Within r2SCAN+rVV10 shifted to the HSE06 gap, Tl2CdSnBr6 (thallium cadmium tin bromide) (space group R3) is found to have a static refractive index n(0) of 2.21, a clamped-ion dielectric permittivity ε(∞) of 4.86, a real part of the complex refractive index at 589 nm of 2.36, a Δn(λ → ∞) of 0.059, a Δn(589 nm) of 0.072 and a threshold energy for direct absorption of 1 per micrometer of 2.95 eV.
InAl2P3 (indium aluminum phosphide) (space group Cc) was studied in r2SCAN shifted to the HSE06 gap, where its static refractive index n(0) equals 2.79, its clamped-ion dielectric permittivity ε(∞) equals 7.81, its real part of the complex refractive index at 589 nm equals 3.03, its Δn(λ → ∞) equals 0.023, its Δn(589 nm) equals 0.032 and its threshold energy for direct absorption of 1 per micrometer equals 3.15 eV.
RbMnBr3 (rubidium manganese bromide) (space group P63/mmc) was studied in r2SCAN+U+rVV10 shifted to the HSE06 gap, where its static refractive index n(0) equals 1.83, its clamped-ion dielectric permittivity ε(∞) equals 3.34, its real part of the complex refractive index at 589 nm equals 1.87, its Δn(λ → ∞) equals 0.014, its Δn(589 nm) equals 0.015 and its Abbe number equals 30.
Within r2SCAN shifted to the HSE06 gap+SOC, Bi4Ge3O12 (space group I-43d) is found to have a static refractive index n(0) of 2.04, a clamped-ion dielectric permittivity ε(∞) of 4.18, a real part of the complex refractive index at 589 nm of 2.11, an Abbe number of 24, a threshold energy for direct absorption of 1 per micrometer of 4.54 eV and a calculated onset–gap separation (E_onset − E_gap) of 0.05 eV. In the lab, Bi4Ge3O12 (I-43d) shows a refractive index of 2.15 (mean index) and an electronic permittivity of 4.335 (cubic eulytite, single crystal, 300 K, IR reflectivity).
K2GeO2 (space group P-1) was studied in r2SCAN shifted to the HSE06 gap, where its static refractive index n(0) equals 1.81, its clamped-ion dielectric permittivity ε(∞) equals 3.26, its real part of the complex refractive index at 589 nm equals 1.88, its Δn(λ → ∞) equals 0.072, its Δn(589 nm) equals 0.091 and its threshold energy for direct absorption of 1 per micrometer equals 3.33 eV.
K3Al2As3 (space group P21/m) was studied in r2SCAN+rVV10 shifted to the HSE06 gap, where its static refractive index n(0) equals 2.58, its clamped-ion dielectric permittivity ε(∞) equals 6.68, its real part of the complex refractive index at 589 nm equals 2.95, its Δn(λ → ∞) equals 0.188, its Δn(589 nm) equals 0.306 and its threshold energy for direct absorption of 1 per micrometer equals 2.39 eV.
Within r2SCAN+U shifted to the HSE06 gap, Li2FeF4 (lithium iron fluoride) (space group P21/c) is found to have a static refractive index n(0) of 1.45, a clamped-ion dielectric permittivity ε(∞) of 2.11, a real part of the complex refractive index at 589 nm of 1.46, a Δn(λ → ∞) of 0.006, a Δn(589 nm) of 0.007 and an Abbe number of 75.
Within r2SCAN shifted to the HSE06 gap, Cr2NiB2 (chromium nickel boride) (space group Immm) is found to have a static refractive index n(0) of 5.62, a clamped-ion dielectric permittivity ε(∞) of 31.5, a real part of the complex refractive index at 589 nm of 6.50, a Δn(λ → ∞) of 0.958, a Δn(589 nm) of 2.201 and a threshold energy for direct absorption of 1 per micrometer of 1.16 eV.
BiCrO3 (space group P21/c) was studied in r2SCAN+U shifted to the HSE06 gap, where its static refractive index n(0) equals 2.43, its clamped-ion dielectric permittivity ε(∞) equals 5.89, its real part of the complex refractive index at 589 nm equals 2.55, its Δn(λ → ∞) equals 0.061, its Δn(589 nm) equals 0.079 and its Abbe number equals 15.
Within r2SCAN+rVV10 shifted to the HSE06 gap, PbGeI4 (space group C2/m) is found to have a static refractive index n(0) of 2.60, a clamped-ion dielectric permittivity ε(∞) of 6.74, a real part of the complex refractive index at 589 nm of 2.84, a Δn(λ → ∞) of 0.087, a Δn(589 nm) of 0.126 and a threshold energy for direct absorption of 1 per micrometer of 2.97 eV.
Within r2SCAN+rVV10 shifted to the HSE06 gap, RhSbS4 (space group C2/m) is found to have a static refractive index n(0) of 3.21, a clamped-ion dielectric permittivity ε(∞) of 10.3, a real part of the complex refractive index at 589 nm of 4.19, a Δn(λ → ∞) of 0.471, a Δn(589 nm) of 0.687 and a threshold energy for direct absorption of 1 per micrometer of 2.04 eV.
Within r2SCAN shifted to the HSE06 gap, K3PtH5 (potassium platinum hydride) (space group P4/mbm) is found to have a static refractive index n(0) of 1.78, a clamped-ion dielectric permittivity ε(∞) of 3.16, a real part of the complex refractive index at 589 nm of 1.83, a Δn(λ → ∞) of 0.016, a Δn(589 nm) of 0.008 and an Abbe number of 20.
Within r2SCAN+U+rVV10 shifted to the HSE06 gap, PbMn2I6 (lead manganese iodide) (space group C2/m) is found to have a static refractive index n(0) of 2.28, a clamped-ion dielectric permittivity ε(∞) of 5.20, a real part of the complex refractive index at 589 nm of 2.41, a Δn(λ → ∞) of 0.111, a Δn(589 nm) of 0.142 and an Abbe number of 13.
Within r2SCAN+rVV10 shifted to the HSE06 gap, TiP2Se6 (space group R3) is found to have a static refractive index n(0) of 2.99, a clamped-ion dielectric permittivity ε(∞) of 8.95, a real part of the complex refractive index at 589 nm of 4.00, a Δn(λ → ∞) of 0.388, a Δn(589 nm) of 0.691 and a threshold energy for direct absorption of 1 per micrometer of 2.00 eV.
VI3 (vanadium iodide) (space group C2/c) was studied in r2SCAN+U+rVV10 shifted to the HSE06 gap, where its static refractive index n(0) equals 2.39, its clamped-ion dielectric permittivity ε(∞) equals 5.72, its real part of the complex refractive index at 589 nm equals 2.68, its Δn(λ → ∞) equals 0.255, its Δn(589 nm) equals 0.372 and its threshold energy for direct absorption of 1 per micrometer equals 1.86 eV.
RbThS2F (space group P21/m) was studied in r2SCAN+rVV10 shifted to the HSE06 gap, where its static refractive index n(0) equals 2.00, its clamped-ion dielectric permittivity ε(∞) equals 3.99, its real part of the complex refractive index at 589 nm equals 2.07, its Δn(λ → ∞) equals 0.249, its Δn(589 nm) equals 0.296 and its Abbe number equals 18.
Within r2SCAN shifted to the HSE06 gap, La2Sn2O7 pyrochlore is found to have a static refractive index n(0) of 1.98, a clamped-ion dielectric permittivity ε(∞) of 3.92, a real part of the complex refractive index at 589 nm of 2.02, an Abbe number of 38, a threshold energy for direct absorption of 1 per micrometer of 4.90 eV and a calculated onset–gap separation (E_onset − E_gap) of 0.49 eV.
Na5Ni2(CO3)2(PO4)2 (space group Pm) was studied in r2SCAN+U shifted to the HSE06 gap, where its static refractive index n(0) equals 1.85, its clamped-ion dielectric permittivity ε(∞) equals 3.43, its real part of the complex refractive index at 589 nm equals 1.65, its Δn(λ → ∞) equals 0.393, its Δn(589 nm) equals 0.309 and its threshold energy for direct absorption of 1 per micrometer equals 1.24 eV.
Within r2SCAN+rVV10 shifted to the HSE06 gap, Ba2Mg2As3 (barium magnesium arsenide) (space group C2/m) is found to have a static refractive index n(0) of 2.94, a clamped-ion dielectric permittivity ε(∞) of 8.63, a real part of the complex refractive index at 589 nm of 3.31, a Δn(λ → ∞) of 0.146, a Δn(589 nm) of 0.312 and a threshold energy for direct absorption of 1 per micrometer of 1.06 eV.
wurtzite LiI was studied in r2SCAN+rVV10 shifted to the HSE06 gap, where its static refractive index n(0) equals 1.81, its clamped-ion dielectric permittivity ε(∞) equals 3.26, its real part of the complex refractive index at 589 nm equals 1.85, its Δn(λ → ∞) equals 0.006, its Δn(589 nm) equals 0.007 and its Abbe number equals 28. As measured, LiI (Fm-3m) has a refractive index of 1.96 (298 K, Eu-activated). As measured, LiI (phase not stated) has an electronic permittivity of 3.8 (square of refractive index).
Ba3Te2Se (space group Immm) was studied in r2SCAN+rVV10 shifted to the HSE06 gap, where its static refractive index n(0) equals 2.29, its clamped-ion dielectric permittivity ε(∞) equals 5.25, its real part of the complex refractive index at 589 nm equals 2.48, its Δn(λ → ∞) equals 0.005, its Δn(589 nm) equals 0.007 and its threshold energy for direct absorption of 1 per micrometer equals 2.71 eV.
Within r2SCAN+rVV10 shifted to the HSE06 gap, CaCd(OH)2Cl2 (space group P3m1) is found to have a static refractive index n(0) of 1.76, a clamped-ion dielectric permittivity ε(∞) of 3.08, a real part of the complex refractive index at 589 nm of 1.78, a Δn(λ → ∞) of 0.008, a Δn(589 nm) of 0.012 and an Abbe number of 44.
C4H10AuO2PSe2 (space group Iba2) was studied in r2SCAN+rVV10 shifted to the HSE06 gap, where its static refractive index n(0) equals 2.00, its clamped-ion dielectric permittivity ε(∞) equals 4.01, its real part of the complex refractive index at 589 nm equals 2.15, its Δn(λ → ∞) equals 0.233, its Δn(589 nm) equals 0.471 and its threshold energy for direct absorption of 1 per micrometer equals 2.51 eV.
BaCaFe4O8 (barium calcium iron oxide) (space group P-31m) was studied in r2SCAN+U shifted to the HSE06 gap, where its static refractive index n(0) equals 1.99, its clamped-ion dielectric permittivity ε(∞) equals 3.94, its real part of the complex refractive index at 589 nm equals 2.05, its Δn(λ → ∞) equals 0.028, its Δn(589 nm) equals 0.036 and its Abbe number equals 22.
Sr2BiSbO6 (space group C2/m) was studied in r2SCAN shifted to the HSE06 gap, where its static refractive index n(0) equals 2.10, its clamped-ion dielectric permittivity ε(∞) equals 4.40, its real part of the complex refractive index at 589 nm equals 2.17, its Δn(λ → ∞) equals 0.051, its Δn(589 nm) equals 0.057 and its Abbe number equals 20.
AgZnInF6 (silver zinc indium fluoride) (space group P-31c) was studied in r2SCAN shifted to the HSE06 gap, where its static refractive index n(0) equals 1.52, its clamped-ion dielectric permittivity ε(∞) equals 2.32, its real part of the complex refractive index at 589 nm equals 1.54, its Δn(λ → ∞) equals 0.020, its Δn(589 nm) equals 0.020 and its Abbe number equals 52.
Within r2SCAN shifted to the HSE06 gap, ZrSnSi2O7 (space group C2) is found to have a static refractive index n(0) of 1.95, a clamped-ion dielectric permittivity ε(∞) of 3.80, a real part of the complex refractive index at 589 nm of 2.00, a Δn(λ → ∞) of 0.096, a Δn(589 nm) of 0.109 and an Abbe number of 26.
Within r2SCAN+rVV10 shifted to the HSE06 gap, CsPbScCl6 (cesium lead scandium chloride) (space group P312) is found to have a static refractive index n(0) of 1.73, a clamped-ion dielectric permittivity ε(∞) of 2.99, a real part of the complex refractive index at 589 nm of 1.77, a Δn(λ → ∞) of 0.051, a Δn(589 nm) of 0.060 and an Abbe number of 27.
Ce(CN2)Cl (space group P21/m) was studied in r2SCAN shifted to the HSE06 gap, where its static refractive index n(0) equals 1.94, its clamped-ion dielectric permittivity ε(∞) equals 3.77, its real part of the complex refractive index at 589 nm equals 1.97, its Δn(λ → ∞) equals 0.354, its Δn(589 nm) equals 0.375 and its Abbe number equals 47.
Within r2SCAN+rVV10 shifted to the HSE06 gap, CsLiZnPo2 (space group I-4m2) is found to have a static refractive index n(0) of 2.62, a clamped-ion dielectric permittivity ε(∞) of 6.88, a real part of the complex refractive index at 589 nm of 2.98, a Δn(λ → ∞) of 0.043, a Δn(589 nm) of 0.100 and a threshold energy for direct absorption of 1 per micrometer of 1.61 eV.
GaMo4Te4Se4 (space group F-43m) was studied in r2SCAN shifted to the HSE06 gap, where its static refractive index n(0) equals 3.51, its clamped-ion dielectric permittivity ε(∞) equals 12.3, its real part of the complex refractive index at 589 nm equals 3.84, its threshold energy for direct absorption of 1 per micrometer equals 1.15 eV, its calculated onset–gap separation (E_onset − E_gap) equals 0.22 eV and its threshold energy for direct absorption of 10 per micrometer equals 1.97 eV.
RaMg2H6 (radium magnesium hydride) (space group P4/mmm) was studied in r2SCAN shifted to the HSE06 gap, where its static refractive index n(0) equals 1.86, its clamped-ion dielectric permittivity ε(∞) equals 3.48, its real part of the complex refractive index at 589 nm equals 1.92, its Δn(λ → ∞) equals 0.037, its Δn(589 nm) equals 0.043 and its Abbe number equals 22.